Relaxed structures from a DFT study of interstitial Ti in Sb2S3 (Pnma)

They can include metastable forms and reference structures, such as a clean host or a free molecule. Learned potentials proposed many of the starting structures, and made any amorphous part.

A periodic cell (S72Sb48Ti), relaxed in r2SCAN+rVV10:
121
Lattice="0 11.4668 -11.2231 0 -11.4668 -11.2231 -11.522 0 -11.2231" pbc="T T T"
S -11.491 -0.506 -29.885
Sb -9.504 -1.168 -28.108
Sb -11.513 -4.529 -27.32
S -7.752 1.276 -27.061
S -7.664 -2.294 -26.355
S -11.502 -2.267 -26.343
Sb -9.609 2.42 -25.72
S -9.605 -5.213 -25.577
S -5.86 0.346 -24.359
S -9.745 0.329 -24.321
Sb -9.596 -3.218 -24.032
Sb -5.768 -3.237 -24.02
S -7.772 3.29 -23.683
S -11.483 7.23 -22.754
S -7.66 7.24 -22.794
S -7.704 -4.312 -22.734
Sb -7.742 1.055 -22.595
Sb -3.896 1.061 -22.585
Sb -9.69 4.51 -21.801
Sb -5.885 4.481 -21.828
Sb -9.745 -6.938 -21.648
S -1.926 -1.479 -21.443
S -9.635 -1.414 -21.379
S -9.55 10.008 -21.37
S -5.839 -1.476 -21.347
S -9.64 2.242 -20.85
S -5.895 2.194 -20.908
S -2.142 2.227 -20.922
S -9.709 -9.184 -20.65
Sb -11.507 -2.461 -20.098
Sb -7.727 -2.514 -20.075
Sb -3.863 -2.532 -20.071
S -4.037 5.12 -20.096
S -7.736 5.175 -20.078
Sb -11.516 8.91 -20.13
Sb -7.639 8.88 -20.1
S -3.782 -6.262 -19.978
S -11.505 5.2 -20.046
S -7.694 -6.266 -19.856
S -3.787 -0.462 -18.66
S -7.709 -0.451 -18.587
S -7.615 10.918 -18.624
Sb -11.497 3.216 -18.455
Sb -7.772 3.214 -18.468
Sb -4.093 3.159 -18.436
Sb -7.466 -8.254 -18.26
Sb -0.384 3.123 -18.295
S -1.908 -3.397 -17.887
S -5.739 -3.325 -17.872
S -9.575 8.03 -17.892
S -5.696 7.995 -17.823
Sb -10.437 -6.02 -17.685
S -9.75 -3.188 -17.537
S -5.494 -7.198 -17.175
S -1.85 -7.128 -17.204
S -5.914 4.348 -17.213
S -2.296 4.327 -17.223
S -9.614 4.366 -17.22
Sb -1.825 -1.115 -16.91
Sb -5.67 -1.073 -16.832
Sb -9.512 -0.853 -16.754
Sb -5.698 10.268 -16.833
S -8.628 -7.096 -16.386
Sb -3.857 -4.494 -16.096
Sb -7.636 6.901 -16.104
Sb -7.711 -4.299 -15.978
Sb -3.731 6.941 -16.034
S -0.155 1.546 -15.939
S -3.777 -10.062 -15.847
Ti -11.495 -4.02 -15.823
S -7.731 1.542 -15.807
S -3.975 1.478 -15.806
S -11.51 1.559 -15.807
S -3.835 -2.225 -15.121
S -7.628 -1.998 -14.997
S -3.837 9.198 -15.037
S -11.464 -1.952 -14.859
Sb -5.802 -9.058 -14.533
Sb -1.969 -8.899 -14.543
Sb -9.636 2.611 -14.471
Sb -5.828 2.574 -14.484
Sb -2.014 2.568 -14.529
S -1.671 6.382 -14.456
S -1.935 -5.172 -14.357
S -9.72 -4.947 -14.408
S -5.769 -5.132 -14.328
S -5.767 6.237 -14.335
S -1.902 -10.938 -13.054
S -2.002 0.515 -13.096
S -9.613 0.588 -12.972
S -5.855 0.577 -12.965
Sb -1.889 -3.153 -12.831
Sb -5.733 -3.112 -12.803
Sb -1.886 8.345 -12.753
Sb -9.591 -3.034 -12.728
S -4.029 -8.19 -12.465
S -0.049 3.389 -12.361
S -3.899 3.46 -12.251
S -0.015 -8.017 -12.231
S -7.758 3.499 -12.136
S -0.008 -4.271 -11.556
S -3.814 -4.24 -11.55
S -3.817 7.162 -11.58
Sb -0.069 1.12 -11.359
Sb -0.087 -10.281 -11.206
Sb -7.795 1.227 -11.172
Sb -3.916 1.206 -11.25
Sb -2.13 -6.941 -10.638
Sb -1.988 4.555 -10.562
Sb -5.846 4.598 -10.376
S -1.884 -1.416 -10.185
S -5.681 -1.453 -10.127
S -1.906 2.3 -9.579
S -5.739 2.296 -9.468
Sb -3.782 -2.58 -8.965
S -0.396 -6.338 -8.91
S -3.753 -0.594 -7.359
S -0.027 -0.438 -7.349
Sb -3.694 3.157 -7.247
S -1.686 -3.514 -6.338
Sb -1.877 -1.123 -5.574

A periodic cell (S36Sb24Ti, charge -2), relaxed in r2SCAN+rVV10 with forces of up to 0.12 eV/Å left:
61
Lattice="0 0 -11.2231 0 -11.4668 0 -11.522 0 0" pbc="T T T"
Sb -0.123 -10.183 -11.123
Sb -9.592 -6.928 -10.541
Ti -3.886 -8.529 -10.413
Sb -2.01 -6.369 -10.43
Sb -5.605 -6.221 -10.299
S -5.831 -1.57 -10.155
S -1.885 -1.587 -10.173
S -9.616 -1.448 -10.193
S -9.608 -9.185 -9.518
S -2.045 -9.45 -9.268
S -5.671 -9.387 -9.144
Sb -3.859 -2.677 -8.856
Sb -11.483 -2.643 -8.894
Sb -7.761 -2.639 -8.901
S -0.05 -6.324 -8.758
S -7.641 -6.281 -8.712
S -3.789 -6.118 -8.527
S -11.503 -0.579 -7.435
S -7.713 -0.575 -7.427
S -3.844 -0.588 -7.435
Sb -7.573 -8.351 -7.236
Sb -3.812 -8.455 -7.065
Sb -0.022 -8.326 -7.137
S -5.755 -3.437 -6.651
S -1.91 -3.438 -6.657
S -9.592 -3.464 -6.57
S -9.609 -7.153 -5.979
S -5.734 -7.201 -5.948
S -1.876 -7.172 -5.91
Sb -5.776 -1.165 -5.684
Sb -1.909 -1.172 -5.68
Sb -9.599 -1.141 -5.631
Sb -11.488 -4.543 -4.836
Sb -7.679 -4.543 -4.835
Sb -3.829 -4.541 -4.752
S -11.495 -10.068 -4.584
S -7.76 -10.072 -4.596
S -3.869 -9.93 -4.522
S -7.651 -2.243 -3.933
S -3.831 -2.231 -3.902
S -0.026 -2.241 -3.919
Sb -9.616 -8.937 -3.421
Sb -5.759 -8.821 -3.175
Sb -1.995 -8.82 -3.173
S -9.576 -5.099 -3.092
S -5.75 -5.097 -3.061
S -1.897 -5.12 -3.062
S -5.857 -11.022 -1.915
S -1.881 -10.995 -1.865
S -9.634 -10.856 -1.681
Sb -9.563 -3.01 -1.571
S -3.871 -7.909 -1.514
Sb -1.841 -3.059 -1.504
Sb -5.757 -3.032 -1.468
S -7.615 -7.96 -0.956
S -0.12 -7.941 -0.91
S -11.412 -4.223 -0.364
Sb -3.898 -11.174 -0.331
S -7.697 -4.233 -0.339
S -3.807 -4.212 -0.305
Sb -7.732 -10.214 -0.014

A periodic cell (S36Sb24Ti, charge -2), relaxed in r2SCAN+rVV10 with forces of up to 0.13 eV/Å left:
61
Lattice="0 0 -11.2231 0 -11.4668 0 -11.522 0 0" pbc="T T T"
Sb -0.189 -10.175 -11.081
Sb -9.68 -6.956 -10.525
Ti -3.943 -8.278 -10.336
Sb -2.011 -6.146 -10.289
S -9.616 -1.468 -10.209
S -5.829 -1.523 -10.186
S -1.858 -1.546 -10.195
Sb -5.656 -5.9 -10.096
S -9.587 -9.187 -9.473
S -2.097 -9.341 -9.31
S -5.738 -9.301 -9.125
Sb -3.862 -2.715 -9.064
Sb -11.482 -2.693 -8.988
Sb -7.737 -2.677 -9.005
S -0.012 -6.33 -8.685
S -7.683 -6.213 -8.588
S -3.768 -6.203 -8.458
S -11.489 -0.633 -7.451
S -3.834 -0.628 -7.463
S -7.696 -0.614 -7.438
Sb -7.445 -8.365 -7.334
Sb -11.507 -8.359 -7.036
Sb -3.762 -8.644 -6.885
S -1.899 -3.492 -6.652
S -9.565 -3.5 -6.572
S -5.735 -3.475 -6.641
S -5.647 -7.278 -5.926
S -9.687 -7.184 -5.869
S -1.906 -7.226 -5.859
Sb -9.568 -1.167 -5.659
Sb -5.745 -1.178 -5.744
Sb -1.891 -1.201 -5.746
Sb -11.421 -4.596 -4.884
Sb -7.638 -4.583 -4.908
Sb -3.78 -4.556 -4.836
S -7.772 -10.107 -4.509
S -0.045 -10.091 -4.524
S -3.837 -9.956 -4.437
S -11.509 -2.295 -3.91
S -7.639 -2.299 -3.946
S -3.81 -2.279 -3.886
Sb -9.623 -8.954 -3.374
Sb -1.966 -8.804 -3.146
S -9.544 -5.156 -3.116
S -1.876 -5.155 -3.083
S -5.734 -5.14 -3.094
Sb -5.794 -8.817 -3.047
S -5.802 -11.023 -1.839
S -9.717 -10.911 -1.663
S -1.947 -10.929 -1.733
Sb -9.547 -3.063 -1.67
Sb -5.761 -3.055 -1.656
Sb -1.801 -3.068 -1.663
S -3.904 -7.833 -1.443
S -7.667 -8.027 -0.996
S -0.097 -7.929 -0.867
S -11.408 -4.216 -0.396
S -7.667 -4.214 -0.367
S -3.792 -4.118 -0.357
Sb -3.94 -10.952 -0.13
Sb -7.828 -10.257 -0.028

A periodic cell (S72Sb48Ti, charge -4), relaxed in r2SCAN+rVV10:
121
Lattice="0 11.4668 -11.2231 0 -11.4668 -11.2231 -11.522 0 -11.2231" pbc="T T T"
S -11.402 -0.469 -29.975
Sb -11.451 3.125 -29.447
Sb -9.54 -1.143 -28.193
S -11.497 1.505 -26.974
S -7.7 1.46 -26.984
S -7.753 -2.297 -26.345
Sb -9.604 2.65 -25.788
S -9.748 -5.172 -25.569
S -9.523 0.544 -24.207
S -5.775 0.597 -24.223
Sb -5.793 -3.057 -23.946
Sb -9.774 -3.152 -23.843
S -7.678 3.501 -23.428
S -7.723 -4.244 -22.814
S -7.909 7.078 -22.567
S -11.355 -4.397 -22.532
Sb -11.394 0.981 -22.501
Sb -7.713 1.224 -22.432
Sb -3.933 1.214 -22.443
Sb -9.662 -6.753 -21.673
Sb -5.74 4.647 -21.663
Sb -9.449 4.696 -21.687
S -5.845 -1.433 -21.482
S -9.546 10.067 -21.477
S -9.633 -1.445 -21.44
S -1.916 -1.433 -21.443
S -9.599 -9.182 -20.784
S -9.68 2.274 -20.829
S -5.727 2.288 -20.707
S -1.965 2.323 -20.648
Sb -7.69 -2.521 -20.194
Sb -3.797 -2.525 -20.063
Sb -7.735 8.858 -20.094
S -11.491 -6.345 -19.917
S -3.82 -6.179 -19.915
S -7.882 -6.067 -19.867
Sb -11.508 -2.614 -19.931
S -7.739 5.102 -19.907
S -3.895 5.189 -19.894
S -11.503 5.288 -19.896
S -7.774 -0.507 -18.673
S -3.876 -0.429 -18.742
Sb -3.705 3.037 -18.717
Sb -7.665 -8.162 -18.55
S -7.644 10.955 -18.645
Sb -7.865 2.888 -18.169
S -1.908 -3.338 -18.14
S -9.568 8.039 -17.954
S -5.757 -3.362 -17.935
S -5.831 7.979 -17.858
S -9.626 -3.464 -17.809
S -5.88 4.211 -17.282
S -1.925 4.223 -17.302
S -1.951 -7.247 -17.182
S -5.791 -7.135 -17.198
S -9.624 4.293 -17.127
S -9.716 -7.098 -16.976
Sb -1.776 -1.169 -16.994
Sb -9.541 -1.136 -16.853
Sb -5.715 -1.106 -16.93
Sb -5.699 10.169 -16.72
Sb -7.808 6.95 -16.169
Sb -11.311 -4.581 -16.069
Sb -0.117 -4.69 -15.991
Sb -7.462 -4.494 -15.986
Sb -3.801 -4.602 -15.876
S -3.906 1.405 -15.911
S -7.915 1.451 -15.929
S -3.899 -10.003 -15.817
Sb -3.861 6.208 -15.755
S -0.051 -2.336 -15.338
S -3.755 -2.057 -15.27
S -7.612 -2.179 -15.155
S -3.841 9.091 -15.125
Sb -5.165 3.459 -14.993
Sb -9.661 2.672 -14.757
Sb -5.792 -8.87 -14.567
Sb -1.972 -8.874 -14.616
S -9.484 -5.16 -14.312
S -1.967 -5.186 -14.293
S -5.627 -5.065 -14.282
Sb -1.87 2.609 -14.343
S -1.925 6.094 -14.154
S -5.895 6.277 -14.248
Ti -3.332 0.194 -13.928
S -1.215 -0.439 -13.182
S -1.955 -10.912 -13.067
S -5.589 0.376 -13.113
S -9.61 0.648 -13.015
Sb -1.965 8.281 -12.909
Sb -9.546 -3.168 -12.634
S -0.231 3.172 -12.383
Sb -5.296 -2.536 -12.26
S -3.844 -7.98 -12.196
S -0.101 -7.964 -12.201
Sb -2.306 -2.681 -12.232
S -7.604 3.519 -12.218
S -3.975 3.561 -12.053
S -3.917 7.242 -11.552
S -0.06 7.209 -11.591
Sb -0.035 -10.32 -11.434
Sb -3.956 1.136 -11.409
S -4.073 -4.407 -11.134
Sb -7.843 1.338 -11.135
Sb -1.875 -6.888 -10.501
Sb -5.842 4.637 -10.546
Sb -1.97 4.607 -10.366
S -2.022 -1.495 -10
S -5.68 -1.391 -10.013
S -1.901 2.385 -9.314
S -5.961 2.51 -9.261
Sb -0.005 8.948 -8.99
Sb -3.869 -2.722 -8.599
S -0.016 -0.506 -7.385
Sb -0.106 3.177 -7.368
S -3.858 -0.585 -7.278
Sb -3.879 3.197 -7.276
S -1.871 -3.462 -6.695
Sb -1.959 -1.305 -5.497
S -0.074 1.445 -4.584
S -0.031 -2.336 -3.811

A periodic cell (S36Sb24Ti, charge -4), relaxed in r2SCAN+rVV10:
61
Lattice="0 0 -11.2231 0 -11.4668 0 -11.522 0 0" pbc="T T T"
Sb -7.693 -10.524 -11.132
Sb -1.901 -6.72 -10.513
Sb -5.71 -6.951 -10.405
Sb -9.603 -6.936 -10.406
S -1.924 -1.502 -10.157
S -9.556 -1.498 -10.091
S -5.824 -1.534 -10.061
S -1.91 -9.225 -9.507
S -9.698 -9.198 -9.37
S -5.659 -9.192 -9.336
Sb -0.057 -2.693 -8.87
Sb -3.774 -2.695 -8.776
S -3.753 -6.317 -8.655
Sb -7.686 -2.799 -8.676
S -7.706 -6.358 -8.637
S -0.049 -6.289 -8.647
S -11.521 -0.565 -7.47
S -7.683 -0.62 -7.457
S -3.824 -0.55 -7.473
Sb -3.754 -8.46 -7.287
Sb -0.072 -8.449 -7.342
Sb -7.662 -8.527 -7.235
S -5.724 -3.458 -6.753
S -9.623 -3.463 -6.694
S -1.922 -3.437 -6.704
S -5.71 -7.233 -6.095
S -9.577 -7.274 -6.017
S -1.895 -7.248 -5.92
Sb -9.57 -1.167 -5.678
Sb -5.713 -1.174 -5.68
Sb -1.865 -1.198 -5.612
S -7.628 -10.2 -5
Sb -7.695 -4.65 -4.773
Sb -11.479 -4.627 -4.672
Sb -3.854 -4.625 -4.656
S -0.001 -10.069 -4.602
S -3.886 -10.04 -4.623
S -7.664 -2.268 -4.058
S -3.836 -2.258 -3.943
S -0.011 -2.269 -3.929
Sb -1.938 -8.833 -3.675
Sb -10.078 -8.014 -3.671
Sb -5.236 -7.943 -3.676
S -9.526 -5.108 -3.082
S -5.831 -5.082 -3.061
S -1.917 -5.202 -3.022
Ti -7.605 -9.384 -2.899
S -9.336 -10.902 -1.783
S -5.986 -10.884 -1.757
S -1.967 -10.89 -1.793
Sb -1.912 -3.228 -1.2
Sb -9.007 -2.425 -1.216
Sb -6.128 -2.674 -1.116
S -11.491 -8.008 -0.96
S -3.902 -7.992 -0.926
S -7.675 -8.061 -0.829
S -7.683 -4.393 -0.173
Sb -3.824 -10.305 -0.107
Sb -0.078 -10.273 -0.081
S -3.719 -4.454 -0.112
S -0.08 -4.402 -0.139

A periodic cell (S72Sb48Ti, charge -4), relaxed in r2SCAN+rVV10:
121
Lattice="0 11.4668 -11.2231 0 -11.4668 -11.2231 -11.522 0 -11.2231" pbc="T T T"
S -11.482 -0.535 -29.871
Sb -11.496 3.146 -29.704
Sb -9.683 -1.16 -28.087
S -11.512 1.439 -27.022
S -7.681 1.462 -27.018
S -7.667 -2.265 -26.286
Sb -9.618 2.608 -25.845
S -9.618 -5.101 -25.502
S -9.619 0.586 -24.262
S -5.755 0.573 -24.264
Sb -9.604 -3.02 -23.962
Sb -5.763 -3.016 -23.971
S -11.444 -7.999 -23.409
S -7.682 3.469 -23.44
S -11.455 -4.267 -22.763
S -7.686 -4.224 -22.819
Sb -11.493 -10.302 -22.602
S -7.681 7.095 -22.59
Sb -7.698 1.158 -22.533
Sb -3.796 1.193 -22.514
Sb -9.564 4.562 -21.707
Sb -5.803 4.552 -21.691
Sb -9.667 -6.878 -21.622
S -9.596 -1.456 -21.406
S -5.759 -1.474 -21.402
S -1.893 -1.44 -21.399
S -9.536 10.013 -21.264
S -5.719 2.246 -20.77
S -9.639 2.261 -20.773
S -1.916 2.276 -20.734
S -9.647 -9.111 -20.567
Sb -7.677 -2.615 -20.164
Sb -11.492 -2.563 -20.04
Sb -3.861 -2.581 -20.035
S -7.695 -6.214 -19.884
S -3.799 -6.213 -19.891
S -7.679 5.091 -19.924
S -3.824 5.14 -19.935
Sb -7.666 8.769 -19.791
S -7.673 -0.574 -18.727
S -3.801 -0.482 -18.69
S -7.672 10.935 -18.577
Sb -7.674 -8.278 -18.488
Sb -7.685 2.883 -18.451
Sb -3.73 3.045 -18.51
S -9.642 -3.425 -17.952
S -5.7 -3.405 -17.979
S -1.913 -3.407 -17.921
S -9.573 8.035 -17.848
S -5.766 8.029 -17.848
S -9.579 4.222 -17.294
S -5.778 4.207 -17.305
S -9.635 -7.226 -17.161
S -5.732 -7.215 -17.161
S -1.89 -7.208 -17.161
S -1.954 4.257 -17.169
Sb -9.514 -1.157 -16.892
Sb -1.983 -1.156 -16.876
Sb -5.778 -1.143 -16.902
Sb -5.652 10.296 -16.855
S -7.689 1.311 -16.251
Sb -0.131 -4.595 -15.961
Sb -11.341 -4.546 -16.017
Sb -4.001 -4.545 -16.006
Sb -7.688 6.928 -15.994
Sb -7.674 -4.672 -15.93
S -3.842 1.424 -15.871
Sb -3.719 6.852 -15.918
S -3.852 -10.018 -15.803
S -7.658 -2.246 -15.282
S -11.483 -2.225 -15.166
S -3.869 -2.221 -15.181
S -0.03 -2.27 -15.134
S -3.797 9.189 -15.109
Sb -10.045 3.449 -14.921
Sb -5.344 3.457 -14.934
Sb -2.026 2.639 -14.756
Sb -1.839 -8.844 -14.721
Sb -5.747 -8.869 -14.601
S -1.982 -5.187 -14.277
S -9.539 -5.12 -14.319
S -5.804 -5.116 -14.309
S -1.847 6.282 -14.259
S -5.745 6.356 -14.258
Ti -7.675 2.068 -14.124
S -1.839 -10.894 -13.059
S -2.01 0.604 -13.053
S -9.349 0.54 -12.969
S -5.982 0.55 -12.961
Sb -1.971 -3.178 -12.588
Sb -1.875 8.291 -12.581
Sb -6.209 -2.556 -12.296
Sb -9.086 -2.491 -12.325
S -3.818 -7.999 -12.246
S -3.914 3.496 -12.177
S -0.029 3.493 -12.238
S -7.673 3.408 -12.081
S -3.911 7.201 -11.537
Sb -3.883 1.181 -11.382
S -3.631 -4.367 -11.319
Sb -0.063 1.214 -11.286
S -0.191 7.12 -11.314
Sb -7.673 1.04 -11.094
Sb -1.997 -6.864 -10.507
Sb -1.841 4.62 -10.487
Sb -5.687 4.598 -10.414
S -1.922 -1.433 -10.166
S -5.806 -1.458 -10.034
S -1.917 2.296 -9.494
S -5.72 2.372 -9.345
Sb -3.719 -2.622 -8.868
Sb -0.091 8.809 -8.931
S -0.05 -6.229 -8.673
S -0.001 5.164 -8.701
S -0.016 -0.474 -7.455
S -3.865 -0.516 -7.421
Sb -0.102 3.066 -7.284
Sb -3.865 3.162 -7.256
S -1.913 -3.41 -6.69
Sb -1.792 -1.17 -5.633
S -0.002 1.435 -4.626

A periodic cell (S36Sb24Ti, charge -3, atomic moments summing to 0.7 μB), relaxed in r2SCAN+rVV10 with forces of up to 0.14 eV/Å left:
61
Lattice="0 0 -11.2231 0 -11.4668 0 -11.522 0 0" pbc="T T T"
S -11.494 -4.419 -11.194
Sb -9.649 -6.85 -10.586
Sb -5.774 -6.939 -10.624
Sb -1.887 -6.86 -10.556
S -5.791 -1.617 -10.07
S -9.675 -1.502 -10.04
S -1.869 -1.502 -10.015
S -5.762 -9.214 -9.672
S -9.591 -9.208 -9.611
S -1.943 -9.207 -9.588
Sb -0.004 -2.976 -9.034
S -11.515 -6.39 -8.763
S -7.647 -6.321 -8.817
S -3.873 -6.316 -8.813
Sb -7.664 -2.707 -8.677
Sb -3.878 -2.685 -8.697
S -7.647 -0.596 -7.377
S -3.881 -0.589 -7.385
Sb -11.504 -8.462 -7.298
Sb -7.602 -8.366 -7.303
Sb -3.865 -8.373 -7.34
S -11.508 -0.724 -7.329
S -5.761 -3.521 -6.643
S -9.595 -3.574 -6.447
S -1.888 -3.571 -6.443
S -9.528 -7.273 -6.105
S -1.935 -7.278 -6.111
S -5.731 -7.216 -6.035
Sb -9.688 -1.283 -5.561
Sb -5.738 -1.26 -5.648
Sb -1.791 -1.291 -5.523
S -0.036 -9.894 -4.691
Sb -0.002 -5.057 -4.721
S -7.723 -9.993 -4.637
S -3.873 -10.011 -4.649
Sb -7.805 -4.672 -4.562
Sb -3.752 -4.666 -4.612
S -7.653 -2.366 -3.802
S -3.852 -2.355 -3.843
S -11.517 -1.725 -3.669
Sb -1.985 -8.784 -3.483
Sb -9.625 -8.747 -3.485
Sb -5.792 -8.883 -3.383
S -9.709 -5.361 -2.917
S -1.804 -5.341 -2.938
S -5.736 -5.229 -2.928
Ti -0.032 -3.639 -2.287
S -5.766 -10.984 -1.934
S -9.631 -10.816 -1.903
S -1.894 -10.832 -1.905
Sb -5.742 -3.151 -1.269
S -7.682 -8.052 -1.154
S -3.832 -8.061 -1.154
Sb -9.073 -2.274 -1.164
Sb -2.436 -2.29 -1.162
S -0.002 -7.978 -1.071
Sb -7.695 -10.358 -0.188
Sb -3.835 -10.364 -0.211
S -7.729 -4.261 -0.247
S -3.75 -4.262 -0.222
Sb -11.505 -10.252 -0.079

A periodic cell (S72Sb48Ti, charge -3, atomic moments summing to 0.7 μB), relaxed in r2SCAN+rVV10:
121
Lattice="0 11.4668 -11.2231 0 -11.4668 -11.2231 -11.522 0 -11.2231" pbc="T T T"
Sb -9.678 -1.131 -27.922
S -7.708 1.535 -26.981
S -7.689 -2.256 -26.33
S -11.518 -1.597 -26.087
Sb -9.571 2.74 -25.739
S -9.596 6.271 -25.497
S -9.719 -5.266 -25.421
S -5.772 0.527 -24.244
S -9.62 0.675 -24.234
Sb -5.812 -3.157 -23.838
Sb -9.066 -2.265 -23.592
S -7.665 3.447 -23.423
S -7.739 -4.263 -22.706
S -7.729 7.161 -22.687
Sb -7.654 1.096 -22.577
Sb -3.788 1.212 -22.384
Sb -9.626 -6.833 -21.705
Sb -5.745 4.569 -21.682
Sb -9.582 4.584 -21.627
S -9.68 -1.494 -21.271
S -5.756 -1.521 -21.317
S -1.914 -1.402 -21.329
S -9.623 10.065 -21.331
S -9.59 -9.168 -20.715
S -9.614 2.303 -20.669
S -5.708 2.299 -20.711
S -1.938 2.293 -20.711
Sb -11.521 -3.042 -20.403
Sb -3.783 -2.506 -20.005
Sb 0 -2.476 -19.98
Sb -7.741 8.97 -20
S -11.515 -6.333 -19.908
S -3.886 -6.305 -19.914
S -7.688 -6.22 -19.921
Sb -7.584 -2.633 -19.933
S -7.642 5.169 -19.903
S -3.847 5.25 -19.914
S -7.727 -0.526 -18.592
S -3.906 -0.459 -18.583
S -7.625 11.02 -18.592
S -0.013 -0.439 -18.536
Sb -7.663 -8.244 -18.415
Sb -7.643 3.126 -18.38
Sb -3.861 3.224 -18.416
Sb -0.002 3.15 -18.296
S -5.789 -3.399 -17.868
S -5.734 8.082 -17.887
S -9.562 -3.486 -17.721
S -1.856 -3.377 -17.717
S -9.672 8.101 -17.73
S -1.976 -7.231 -17.192
S -9.553 4.238 -17.187
S -1.923 4.351 -17.157
S -5.757 -7.161 -17.136
S -9.601 -7.126 -17.146
S -5.769 4.299 -17.129
Sb -9.672 -1.164 -16.854
Sb -5.795 10.327 -16.851
Sb -5.736 -1.149 -16.846
Sb -1.856 -1.143 -16.688
Sb -0.006 -4.889 -16.016
Sb -7.648 -4.52 -15.981
Sb -3.889 6.949 -15.959
Sb -3.677 -4.61 -15.839
S -3.82 1.536 -15.756
S -0.006 1.682 -15.763
Sb -7.856 6.863 -15.838
S -3.859 -10.01 -15.749
S -7.681 1.453 -15.745
S -3.837 -2.266 -15.094
S -7.643 -2.288 -15
S -3.902 9.184 -14.988
Sb -5.757 -8.876 -14.487
Sb -1.925 -8.885 -14.517
Sb -9.613 2.583 -14.519
Sb -5.777 2.584 -14.48
Sb -1.964 2.745 -14.513
S -1.942 6.277 -14.266
S -1.8 -5.273 -14.201
S -5.678 -5.198 -14.212
S -5.855 6.278 -14.205
Ti -0.001 -3.556 -13.548
S -1.904 -10.914 -12.988
S -5.751 0.509 -13.026
S -9.631 0.554 -12.987
S -1.901 0.676 -13.017
Sb -9.597 -3.183 -12.735
Sb -1.95 8.293 -12.734
Sb -5.743 -3.173 -12.623
Sb -2.465 -2.258 -12.363
S -3.825 -8.027 -12.237
S -0.009 -7.993 -12.207
S -7.701 3.429 -12.235
S -3.86 3.43 -12.204
S -0.003 3.524 -12.175
S -3.805 -4.253 -11.495
S -3.812 7.175 -11.457
S -0.009 7.188 -11.496
Sb -3.876 1.065 -11.367
S -0.004 -4.423 -11.261
Sb -0.001 -10.29 -11.244
Sb -0.004 1.269 -11.159
Sb -7.743 1.21 -11.147
Sb -1.88 -6.849 -10.475
Sb -5.764 4.558 -10.47
Sb -1.925 4.585 -10.415
S -5.777 -1.516 -10.093
S -1.828 -1.495 -10.051
S -5.818 2.293 -9.496
S -1.912 2.309 -9.442
Sb -3.946 -2.623 -8.701
S -0.003 5.225 -8.669
S -3.795 -0.511 -7.376
S -0.001 -0.642 -7.335
Sb -3.883 3.124 -7.165
Sb -0.005 3.142 -7.213
S -1.973 -3.481 -6.5
Sb -1.853 -1.159 -5.642
Sb -0.006 -4.541 -4.817
S -0.005 1.471 -4.559
S -0.008 -2.285 -3.827

A periodic cell (S36Sb24Ti, charge +1, atomic moments summing to 0.6 μB), relaxed in r2SCAN+rVV10 with forces of up to 0.13 eV/Å left:
61
Lattice="0 0 -11.2231 0 -11.4668 0 -11.522 0 0" pbc="T T T"
Sb -1.999 -6.881 -10.556
Sb -3.947 -10.557 -10.543
Sb -5.812 -6.909 -10.462
Sb -9.681 -6.916 -10.42
S -9.558 -1.478 -10.124
S -5.707 -1.494 -10.09
S -1.893 -1.439 -10.119
S -2.029 -9.189 -9.531
S -9.628 -9.178 -9.377
S -5.765 -9.221 -9.424
Sb -11.473 -2.56 -8.843
Sb -7.669 -2.593 -8.829
Sb -3.775 -2.589 -8.812
S -3.883 -6.289 -8.669
S -0.089 -6.287 -8.717
S -7.64 -6.297 -8.646
S -7.623 -0.553 -7.344
S -11.453 -0.545 -7.347
S -3.777 -0.546 -7.313
Sb -11.478 -8.326 -7.242
Sb -7.738 -8.341 -7.193
Sb -3.793 -8.306 -7.192
S -9.54 -3.466 -6.596
S -5.687 -3.435 -6.559
S -1.842 -3.45 -6.553
S -9.616 -7.186 -5.964
S -5.729 -7.237 -5.855
S -1.886 -7.192 -5.933
Sb -9.543 -1.198 -5.612
Sb -5.728 -1.184 -5.56
Sb -1.862 -1.173 -5.548
Sb -7.59 -4.584 -4.762
Sb -11.442 -4.545 -4.801
Sb -3.729 -4.526 -4.818
S -11.383 -10.114 -4.735
S -7.723 -10.032 -4.544
S -3.626 -9.99 -4.476
S -11.435 -2.29 -3.816
S -7.606 -2.307 -3.811
S -3.767 -2.267 -3.817
Sb -1.662 -8.81 -3.615
Sb -6.362 -8.148 -3.497
Sb -9.589 -8.926 -3.414
S -1.845 -5.179 -3.059
S -9.522 -5.222 -3.05
S -5.657 -5.15 -3.048
Ti -4.257 -9.804 -2.123
S -1.957 -10.82 -1.898
S -6.007 -11.156 -1.772
S -9.7 -10.94 -1.767
Sb -9.518 -3.209 -1.521
Sb -1.836 -3.165 -1.522
Sb -5.679 -3.145 -1.479
S -3.917 -7.775 -1.118
S -7.745 -8.07 -0.9
S -0.016 -7.973 -0.889
S -11.45 -4.304 -0.272
S -7.58 -4.31 -0.255
S -3.74 -4.256 -0.24
Sb -0.154 -10.308 -0.091
Sb -7.854 -10.372 -0.026
